According to PBEsol, LiCuClBr (space group P3m1) has a mean atomic volume of 20.8 Å3/atom.
At the SevenNet-0 (machine-learned potential) level, SnPbSe2 (space group No. 129) shows a mean atomic volume of 29.1 Å3/atom.
According to MACE-MPA-0+D3(BJ) (machine-learned potential), MoWS4 (space group No. 187) has a mean atomic volume of 17.9 Å3/atom.
At the MACE-MPA-0 (machine-learned potential) level, Ni4Rh (space group No. 71) shows a mean atomic volume of 11.7 Å3/atom.
According to PBE, Al2GaInN4 (space group No. 8) has a mean atomic volume of 12.2 Å3/atom.
At the PBEsol level, D019 GaFe3 (space group No. 194) shows a mean atomic volume of 11.5 Å3/atom. Experimentally, GaFe3 (Pm-3m) has a volume of 12.45 Å³/atom (diffraction).
At the SevenNet-l3i5 (machine-learned potential) level, LuN (space group Fm-3m) shows a mean atomic volume of 13.4 Å3/atom. In the lab, it shows a volume of 13.53 Å³/atom (diffraction).
At the LDA level, NbTa3C4 (space group No. 221) shows a mean atomic volume of 10.7 Å3/atom.
At the r2SCAN+D4 level, Zn8S4Se3Te (space group No. 6) shows a mean atomic volume of 21.5 Å3/atom.
According to PBEsol, HfWO4 (space group No. 47) has a mean atomic volume of 11.8 Å3/atom.
According to LDA, SnTiS4 (space group No. 10) has a mean atomic volume of 19.5 Å3/atom.
At the BLYP level, CrV3 (space group No. 225) shows a mean atomic volume of 13.3 Å3/atom.